DFT results

compound  symmetry  case  functional  remark  result  measured
Y3Ge7  #65  -  WC  -  density of states N(E) averaged over approximately EF ± 0.2 eV 0.387 states/eV per atom  -
Re3Ir  #221  -  SCAN  -  density of states N(E) averaged over approximately EF ± 0.2 eV 0.661 states/eV per atom; ⟨vF⟩ 6.145 10⁵ m/s  -
Rb3OsS4  #139  -  GGA-PBEsol  -  density of states N(E) averaged over approximately EF ± 0.2 eV 0.729 states/eV per atom; degree of spin polarisation around EF 30.51 %; max. atomic spin moment ms 0.402 μB  -
RuCuAl4  C2/m  -  HSE12s  -  density of states N(E) averaged over approximately EF ± 0.2 eV 0.159 states/eV per atom  -
Mg4LaAl3  P4/mmm  -3% biaxial strain in the (100) plane  TM  -  density of states N(E) averaged over approximately EF ± 0.2 eV 0.338 states/eV per atom; mean in-plane stress (negative in compression) -3.274 GPa  -
Rh  -  under uniaxial strain of +2% in the [110] direction  HSE06 hybrid DFT  -  density of states N(E) averaged over approximately EF ± 0.2 eV 0.908 states/eV per atom; ⟨vF⟩ 7.805 10⁵ m/s  -
TiV2TaSi4  #25  -  GGA-PBEsol  doubtful  density of states N(E) averaged over approximately EF ± 0.2 eV 0.595 states/eV per atom  -
CaCu5-type YCo5  -  under uniaxial strain of +2% in the [11-20] direction  AM05  -  density of states N(E) averaged over approximately EF ± 0.2 eV 1.519 states/eV per atom; degree of spin polarisation around EF -78.22 %; max. atomic spin moment ms 1.572 μB  unstrained YCo5 (P6/mmm): ordered moment = 1.77 μB (for Co, polarized neutron diffraction)